Computed values

Mg2GeTe4 in I-42m, tetragonal, on the lattice of Mg2SiTe4 by WC (remark: doubtful: the differences between the cells may be largely numerical noise or rounding) → bulk modulus K 24 GPa
Zn4N in Pm-3m, cubic by PET-OMAD-S (machine-learned potential) → polycrystalline longitudinal sound velocity 4.266 km s⁻¹, polycrystalline transverse sound velocity 1.607 km s⁻¹, θD from the mean sound velocity 226.9 K
Fe3Ru2Pt4Ni3 in P2/m, monoclinic by PET-OMat-S (machine-learned potential) (remark: not the ground state) → G_VRH 100.3 GPa, E_Hill 217.4 GPa, Poisson's ratio from the Hill-averaged bulk and shear moduli 0.084, polycrystalline longitudinal sound velocity 3.989 km s⁻¹, polycrystalline transverse sound velocity 2.688 km s⁻¹, θD from the mean sound velocity 369.5 K
α-PbO2-type GeO2 in Pbcn, -3% biaxial strain in the (010) plane by MS-B86bl → strain-induced change in total energy 26.73 meV per atom, mean in-plane stress σ∥ (positive = tensile) -13.87 GPa
CaMg2Ge2 in I4/mmm, tetragonal, on the lattice of BaMg2Ge2 by LDA+U+SOC → DOS within ~0.2 eV of EF 0.332 states/eV per atom
Cr3Ru in Cmcm, orthorhombic by PET-OMat-S (machine-learned potential) (remark: without LO-TO splitting) → highest phonon wavenumber at q = 0 (without LO–TO splitting) 290 1/cm
LiHSe in Cc, monoclinic by WC → calculated band gap 2.6 eV
AgGe2P3 in Cc by PET-MAD-S 1.6 (machine-learned potential) → formation energy from the elements 0.0 eV/atom
MgBeGe2P4 in I-4, tetragonal by DFT (r2SCAN) → elastic stiffness coefficient c13 58.86 GPa, elastic stiffness coefficient c33 129.6 GPa, elastic stiffness coefficient c44 61.67 GPa, Poisson's ratio from the Hill-averaged bulk and shear moduli 0.251, polycrystalline longitudinal sound velocity 6.739 km s⁻¹, polycrystalline transverse sound velocity 3.884 km s⁻¹
Hf2ZrNbS8 in P3m1, trigonal, +0.8% uniaxial strain along [1-100] by r2SCAN+D3(BJ) → DOS within ~0.4 eV of EF 0.214 states/eV per atom, strain-induced change in total energy 0.572 meV per atom, uniaxial stress σ (positive in tension) 1.149 GPa
Ni2InSn3 in P42/mcm, tetragonal by hybrid DFT (HSE06) (remark: doubtful: it includes the strain energy of another functional's geometry) → formation energy from the elements -0.2 eV/atom
MnFe11Co4Pd2Ni2 in I4mm, tetragonal by DFT (r2SCAN) → formation energy from the elements -0.1 eV/atom
Ruddlesden–Popper Sr3Ti2O7 in I4/mmm, tetragonal by DFT (LDA) → calculated band gap 1.8 eV [measured: band gap = 3.14 eV (powder, UV-visible diffuse reflectance)]
ordered Hg0.6Zn0.4S in R3m, rhombohedral by DFT (LDA) → calculated band gap 0.0 eV
PbSi7C2 in Imm2, orthorhombic by DFT-PBEsol → formation energy from the elements 0.3 eV/atom
NaLiZnS2 in P3m1, trigonal, +1.5% biaxial strain in the (0001) plane by HSE12 → calculated lowest direct bandgap 3.279 eV, harmonic mean of the directional hole effective masses 0.763 m0 [measured: unstrained NaLiZnS2 (alloy, P-3m1): band gap = 3.41 eV (UV-Vis transmission)]
FeCo4Pt in F-43m by MACE-MPA-0 (machine-learned potential) → lowest zone-center optical phonon frequency (negative if imaginary) 64.03 1/cm
ordered Zr0.5Ti1.5B in P1, triclinic, P1 order with 46% unlike pairs by OFR2 → calculated band gap 0.0 eV
WCo7 in Fm-3m, cubic by OFR2 (remark: doubtful: it includes the strain energy of another functional's geometry) → formation energy from the elements 0.1 eV/atom
Pt10PbSi in Pmmm by DFT (r2SCAN) → ρ 19.30 g/cm3, nearest-neighbor distance averaged over all atoms 2.741 Å, lattice parameter a 3.977 Å, b-axis length 4.017 Å, lattice parameter c 11.78 Å, Si-site bond length averaged over the 12 nearest neighbours 2.725 Å
Zr6VSb2 in P-62m, hexagonal by DFT-PBEsol (remark: without LO-TO splitting) → highest phonon wavenumber at q = 0 (without LO–TO splitting) 250 1/cm
Y2S2Te in P-3m1 by DFT-PBEsol (remark: without LO-TO splitting) → highest phonon wavenumber at q = 0 (without LO–TO splitting) 290 1/cm
VMo3S7Te in P3m1, trigonal by rev-vdW-DF2 → atomic volume 18 Å^3/atom
Pd3Cu3Au2 in Cmmm, orthorhombic, +2% biaxial strain in the (001) plane by hybrid DFT (HSE06) → DOS within ~0.2 eV of EF 0.234 states/eV per atom